Simulation summary

With MS-PBEl, we obtain for monoclinic Cs₄AsI (C2/m) a computed band gap of 0.32 eV. Calculations on tetragonal TiTa₄Mo₅(101) (P4/mmm) (9.4 Å thick film) with HSE06 yield a computed band gap of 0.00 eV. Calculations on ThSe2Cl2 (C2/m) with r2SCAN+D3(BJ) yield a computed band gap of 1.33 eV. With LAK, we obtain for orthorhombic ZrSe₂ (Pca2₁) a computed band gap of 1.08 eV. When ZrSe2 (P-3m1) is measured, the band gap is 1.18 eV. With vdW-DF3-opt2, we obtain for trigonal ZnGeTe (P3m1) a computed band gap of 0.00 eV. With HSE06, we obtain for a (001) film of Sc4TiSb5 (about 14 Å thick ({100} on the underlying cubic axes), with La for the outermost Sc) a computed band gap of 0.00 eV. With r2SCAN, we obtain for rhombohedral CuGaSn₂O₆ (R3) a computed band gap of 0.00 eV. With WC, we obtain for monoclinic Sn₇Si₅ (Cm) a computed band gap of 0.00 eV. Calculations on tetragonal YbFe₄Ge₂ (P4₂/mnm) with HSE06 yield a computed band gap of 0.00 eV. Calculations on the (11-20) surface of Au2AgZn (R-3m) (13.1 Å film) with HISS yield a computed band gap of 0.00 eV. Calculations on a (100)-cut slab of Li₅CuO₄ (thickness t ≈ 10 Å (ordered-cell indices)) with HSE06 yield a computed band gap of 2.75 eV. Calculations on rhombohedral HfZr₃Se₄H₈ (R3m) with r2SCAN0 yield a computed band gap of 1.66 eV. Calculations on tetragonal SrPdSb(100) (I4₁md) (4.5 Å thick film) with HSE06 yield a computed band gap of 0.00 eV. With PBEsol, we obtain for cubic Rb₂MgCdF₆(110) (Fm3̄m) (6.0 Å thick film) a computed band gap of 3.22 eV. Calculations on tetragonal TlAlPo₂(101) (I4/mcm) (8.1 Å thick film) with LDA yield a computed band gap of 1.00 eV. With r2SCAN+rVV10, we obtain for rhombohedral MgLaPt₄Al₂(112̄0) (R3̄m) (8.6 Å thick film) a computed band gap of 0.00 eV. Calculations on monoclinic CdSnAsSb(010) (Cc) (4.5 Å thick film) with HLE16 yield a computed band gap of 1.17 eV. With HSE06, we obtain for monoclinic Cs₂Ga₂As₂O (C2/m) a computed band gap of 1.66 eV. With PBEsol, we obtain for monoclinic Ca₂Bi₂TeSe₃Br₂ (Cm) a computed band gap of 1.52 eV. With PBEsol+DMFT, we obtain for Ti2FeCoSb2 (I-42d) a computed band gap of 0.00 eV. Calculations on tetragonal V₅Sb₄(110) (I4/m) (13.8 Å thick film) with HSE06 yield a computed band gap of 0.00 eV. With HSE06, we obtain for Fe9AlGa2 (P-3m1) a computed band gap of 0.00 eV. With HSE06, we obtain for orthorhombic CuSbS(010) (Pnma) (5.9 Å thick film) a computed band gap of 1.18 eV. With HSE06, we obtain for tetragonal Mg₄Ag₄Bi₃Sb (I4mm) a computed band gap of 0.00 eV. With HSE06, we obtain for the (100) surface of Sr8Ag (I4/mmm) (20.5 Å film) a computed band gap of 0.00 eV. Calculations on orthorhombic Pd₂Pt₂SiGe (Imma) with SOGGA yield a computed band gap of 0.00 eV. With PBEsol, we obtain for a (101)-cut slab of Mg₅PdAg₄ (approximately 13 Å thick, {510} in cubic notation) a computed band gap of 0.00 eV. With PBEsol+DMFT, we obtain for tetragonal YCo₂Ge₂(100) (P4/nmm) (4.0 Å thick film) a computed band gap of 0.00 eV. With HSE06, we obtain for the (10-10) surface of TaIrRh (P63/mmc) (15.2 Å film) a computed band gap of 0.00 eV. With HSE06, we obtain for orthorhombic TaNb₂Mo₃(010) (Cmmm) (4.6 Å thick film) a computed band gap of 0.00 eV. Calculations on trigonal NiAuSnSb(112̄0) (P3m1) (8.2 Å thick film) with LDA yield a computed band gap of 0.00 eV. With LDA, we obtain for CsRbLi2Cd2Te4 (C222) a computed band gap of 1.45 eV.